DFT (PBEsol) predicts that TiAlGe [P-62m] has a volume per atom of 15.5 Å³ per atom.
DFT-LDA gives ZrRuRhGa [F-43m, no. 216] a volume per atom of 14.8 Å³ per atom.
r2SCAN meta-GGA gives NaAgS [P-6m2] a volume per atom of 21.1 Å³ per atom.
SevenNet-0+D3(BJ) (machine-learned potential) gives CGa4Cl6O [R3m, no. 160] a volume per atom of 25.4 Å³ per atom.
rMS-RPBEl predicts that ordered K0.2Na0.8I [R-3m, no. 166] has a volume per atom of 39.6 Å³ per atom.
r²SCAN+D3(BJ)-ATM predicts that CaAg2 [Imma, no. 74] (biaxial ε∥ = -3%, (010) plane) has a volume per atom of 21.9 Å³ per atom. In experiments on unstrained CaAg2 (Imma), the volume is 23.05 Å³/atom (diffraction).
r²SCAN+rVV10 gives Ni2In3 [P-3m1] (-0.8% uniaxial strain along [11-20]) a volume per atom of 17.3 Å³ per atom. Experiment gives unstrained Ni2In3 (P-3m1) a volume of 17.65 Å³/atom (diffraction).
DFT (PBEsol) predicts that LiCo2Ge [I4/mmm, no. 139] has a volume per atom of 10.5 Å³ per atom. In the lab, LiCo2Ge (Fm-3m) shows a volume of 11.41 Å³/atom (diffraction).
SevenNet-0 (machine-learned potential) predicts that Ba2CeRuO6 [Fm-3m, no. 225] has a volume per atom of 15.4 Å³ per atom.
HSE06 hybrid DFT gives Heusler MgPd2In a volume per atom of 16.7 Å³ per atom.
PET-OMat-S (machine-learned potential) predicts that B3As2Sb [Imm2, no. 44] (biaxial ε∥ = -2.4%, (010) plane) has a volume per atom of 14.8 Å³ per atom.
N12 predicts that TiNi2Si2 [I4/mmm, no. 139] has a volume per atom of 12.6 Å³ per atom.
r2SCAN meta-GGA predicts that zinc-blende BeS [F-43m] (+1% biaxial strain in the (110) plane) has a volume per atom of 14.7 Å³ per atom.
r2SCAN meta-GGA predicts that CsZnAs [C2/m] has a volume per atom of 33.1 Å³ per atom.
DFT (PBEsol) predicts that VTa2Mo [P4/mmm] has a volume per atom of 15.8 Å³ per atom.
r²SCAN+D3(BJ) gives SnPtS3Te [Pm, no. 6] a volume per atom of 23.2 Å³ per atom.